DFT results

r2SCAN gives Au$_{8}$Ga (I4/mmm) an interband ε2 (0.5 eV) of 139, an interband ε2 (0.75 eV) of 46, an interband ε2 (1 eV) of 19, an interband ε2 (1.25 eV) of 11, an interband ε2 (1.5 eV) of 8.1 and an interband ε2 (2 eV) of 4.9.
r²SCAN+U predicts that CsInPu$_{2}$Cl$_{8}$ (P2/m) has a sizes of spin moments (with spin-orbit coupling, Pu) of 4.53 μB.
r2SCAN gives Cs3MnH5 (I4/mcm) a mean Bader basin volume (Cs) of 39.8 Å³, a mean Bader basin volume (Mn) of 18.2 Å³ and a mean Bader basin volume (H) of 16.1 Å³.
r2SCAN gives Sr$_{9}$Ge$_{3}$N$_{2}$ (P$\bar{3}$m1) a plasma frequency of 1.90 eV, a rms Fermi velocity of 2.97 ×10⁵ m/s, a resistivity times mean free path of 45.1 ×10⁻¹⁶ Ω m², a lowest plasma frequency of 1.81 eV, a highest plasma frequency of 1.94 eV and a resistivity times mean free path along best axis of 42.9 ×10⁻¹⁶ Ω m².
r2SCAN predicts that Sc$_{2}$MnZnC (P4/mmm) has a computed band gap of 0.0 eV.
r²SCAN+U predicts that brownmillerite-type Sr$_{2}$MnGaO$_{5}$ has a largest spin moment within a sphere of 3.26 μB, a mean spin splitting in the top 1 eV of filled states of 0.015 eV, a mean spin splitting in the bottom 1 eV of empty states of 0.00 eV and a best other order less best altermagnet of 0.2 meV per magnetic atom. Experiment gives Sr2MnGaO5 (Ima2) an ordered moment of 3.16 μB (for Mn, neutron powder diffraction).
r²SCAN+rVV10 gives Li$_{2}$Ba$_{4}$Cd$_{3}$As$_{6}$ (Cmcm) a mean electron effective mass of 0.54 m_e.
r2SCAN predicts that La$_{2}$CoCuAg (P2$_{1}$/m) has a states at the Fermi level per eV per atom of its element (La 5d) of 0.93, a states at the Fermi level per eV per atom of its element (La 4f) of 0.097, a states at the Fermi level per eV per atom of its element (Co 3d) of 0.49, a states at the Fermi level per eV per atom of its element (Cu 3d) of 0.073 and a states at the Fermi level per eV per atom of its element (Ag 4d) of 0.038.
r²SCAN+rVV10 gives RbGeAs (R3m) a formation energy of -0.4 eV/atom.
r2SCAN predicts that Y$_{3}$Rh$_{7}$P$_{4}$ (C2/m) has an interband ε2 (3 eV) of 13 and an interband ε2 (5 eV) of 7.8.
r²SCAN+rVV10 gives ordered CsLiPSe3 (C2/m) a quadrupole coupling size (Li) of 0.152 MHz, a highest NQR line (Li) of 0.084 MHz, a field gradient Vzz (P) of 0.33 ×10²¹ V/m² and a field gradient's asymmetry (P) of 0.12.
r2SCAN predicts that LaSc$_{5}$In$_{6}$ (Immm) has a unscreened plasma energy of free electrons of 3.01 eV, a least unscreened plasma energy over polarisations of 2.85 eV, a lowest plasmon of 12.43 eV, a plasmonic quality −ε1/ε2 at 633 nm of 0.11, a sunlight absorbed by an opaque piece of 41 % and a daylight through a 10 nm film of 21 %.
r2SCAN predicts that CaAu$_{3}$Al$_{2}$ (Pnma) has a states at the Fermi level of 0.37 per eV per atom.
r²SCAN+rVV10 predicts that BaSbS$_{2}$F (P$\bar{1}$) has a formation energy of -2.0 eV/atom.
r2SCAN gives Yb(NH2)2 (I41/amd) a quadrupole coupling size (H) of 0.249 MHz and a highest NQR line (H) of 0.192 MHz.
r2SCAN predicts that UNH (R$\bar{3}$m) has a wavelength (dip in reflectance) of 550 nm and a reflectance (dip in reflectance) of 18 %.
r2SCAN predicts that Li2AgSnF8 (Cmmm) has an electron mass (along a) of 20 m_e.
r2SCAN gives K2CdPt2O6 (C2/m) a shear modulus of 39.3 GPa, a Young's modulus of 102 GPa, a Poisson ratio of 0.30, a density of 6.98 g/cm³, a hydrostatic bulk modulus of 81.4 GPa and a universal anisotropy index of 1.5.
r2SCAN gives AgAu$_{2}$Bi$_{2}$ (P4/mbm) a states at Fermi level with spin-orbit coupling of 0.35 per eV per atom.
r2SCAN gives La$_{11}$Zn$_{4}$In$_{9}$ (Cmmm) a magnetisation of 0.031 T and a spin polarisation at Fermi level of -8 %.
r2SCAN gives RuRhGa2 (Fm-3m) an elastic constant (C11) of 366 GPa, an elastic constant (C12) of 150 GPa and an elastic constant (C44) of 107 GPa.
r2SCAN predicts that Er$_{2}$Ti$_{3}$Si$_{4}$ (P4$_{1}$2$_{1}$2) has an interband ε2 (0.5 eV) of 68, an interband ε2 (0.75 eV) of 42, an interband ε2 (1 eV) of 25, an interband ε2 (1.25 eV) of 18, an interband ε2 (1.5 eV) of 19 and an interband ε2 (2 eV) of 17.
r2SCAN predicts that Ni$_{5}$Ir$_{4}$ (I4/mmm) has a volume of 12 Å³/atom.
HSE06 gives NdNiO$_{2}$ (P4/mmm) (remark: 4f moments left out) a sizes of the largest moments within atomic spheres (Ni) of 1.20 μB.